DFT results

Calculations on Fe2Co3Pt2Ni (space group Pmm2) with MACE-MPA-0 (machine-learned potential) (remark: without LO-TO splitting) yield a highest Γ-point phonon frequency of 265 cm-1.

Calculations on Gd2Ag2In (space group P4/mbm) (in the unit cell of Gd2Ni2In) with PET-OMat-S (machine-learned potential) yield a C44 of 59.26 GPa, a Hill-averaged Poisson ratio of 0.385, an isotropic aggregate VP of 3.891 km/s, an isotropic aggregate VS of 1.681 km/s and a θD from the mean sound velocity of 206.1 K.

Experimentally, InSe (P63/mmc) has a band gap of 1.34 eV (as the energy of the lowest free exciton, at 17 K, by optical absorption, on a single crystal). Calculations on beta-indium monoselenide (space group P63/mmc) with rev-vdW-DF2 yield a calculated E_gap of 0.2 eV.

With r2SCAN meta-GGA, we obtain for antiperovskite Lu3AlC (space group Pm-3m) (in the unit cell of Lu3TlC) a mean density of states in a window of roughly ±0.2 eV centred on EF of 0.122 states/eV per atom.

With HSE06 hybrid DFT, we obtain for MoP2 (molybdenum diphosphide) (space group Cmc21) a mean density of states in a window of roughly ±0.2 eV centred on EF of 0.116 states/eV per atom.

With mTASK, we obtain for Mg2Pb2S2TeSe (space group Pm) a hole effective mass (harmonic mean over directions) of 0.349 m₀ and a median optical transition energy of 6.054 eV.

With MACE-MPA-0 (machine-learned potential), we obtain for In4GaP4Sb (space group Imm2) an average volume per atom of 27 Å³/atom.

With PET-OMat-S (machine-learned potential), we obtain for CoIrHf3Si4 (space group Cm) a lowest q = 0 optical phonon frequency ν_opt (minus sign if imaginary) of 78.39 cm-1.